First-principles data

Task: estimate the PBEsol result for monoclinic hafnium oxide (biaxially strained by -2.25% in the (001) plane) (remark: doubtful).
Answer: m_h* (harmonic average over directions) 3.461 m0 and E_strain 16.51 meV/atom

Task: estimate the r2SCAN result for Cu2Al2SeTe3 [C2].
Answer: length of lattice vector a 13.12 Å, lattice constant b 5.930 Å, c-axis length 5.935 Å, density 5.159 g/cm³, average nearest-neighbor distance ⟨d_NN⟩ 2.492 Å and lattice parameter β (conventional cell) 116.4 °

Task: estimate the PBEsol result for rhombohedral Pb3HgSe2Te2 [R-3m, #166] (remark: doubtful: the gap is so narrow that the bands may be inverted).
Answer: electron effective mass 0.15 m0

Task: estimate the MS1 result for tetragonal Ir2Co4PtGeSi4 [I4mm, #107].
Answer: net spin moment 0.3 μ_B/atom

Task: estimate the PET-MAD-S 1.6 (machine-learned potential) result for CdPb2SnTe3S [Pm].
Answer: bulk modulus B 35 GPa

Task: estimate the r2SCAN result for orthorhombic Na6O2ClBr [Cmmm, #65].
Answer: formation energy per atom -1.6 eV atom⁻¹

Task: estimate the MACE-MPA-0 (machine-learned potential) result for monoclinic Hf4VCrN4 [Cm, #8].
Answer: atomic volume 13 Å^3/atom

Q: What does HSE06 give for monoclinic ScSiO [C2/m, #12] (fixed LaSiO cell) (remark: doubtful)?
A: The calculated min. direct gap is 0.646 eV.

Task: estimate the r2SCAN result for orthorhombic AgCNS (-1% [001] uniaxial strain).
Answer: atomic volume 20 Å^3/atom
In experiments on unstrained AgCNS (Pnnm), the volume is 20.16 Å³/atom (diffraction).

Q: What does HSE06 give for monoclinic Rb3NaAu2Sb2 [Pm, #6] (fixed K3NaAu2Sb2 cell)?
A: The electron effective mass is 0.30 m0.

Task: estimate the LDA (VWN) result for rhombohedral TiSHCl [R3m, #160].
Answer: calculated min. direct gap 1.378 eV

Task: estimate the LDA result for trigonal SiBi4Te7 [P-3m1, #164].
Answer: electron effective mass 0.12 m0

Q: What does PBEsol give for orthorhombic Zr4Ti2NbBi [Amm2, #38]?
A: The formation energy per atom is -0.1 eV atom⁻¹.

Task: estimate the MS2 result for tetragonal AgInSiSe4 [I-4, #82].
Answer: formation energy per atom -0.4 eV atom⁻¹

Q: What does HSE06 give for GaSb [P42/mnm]?
A: The calculated energy band gap is 0.7 eV.
Experimentally, GaSb (cubic, F-43m) has a band gap of 0.72 eV (300 K).

Task: estimate the WC result for tetragonal K2MoOCl5 (potassium oxopentachloromolybdate(V)) [I4mm, #107] (remark: doubtful: it includes the strain energy of another functional's geometry).
Answer: formation energy per atom -1.7 eV atom⁻¹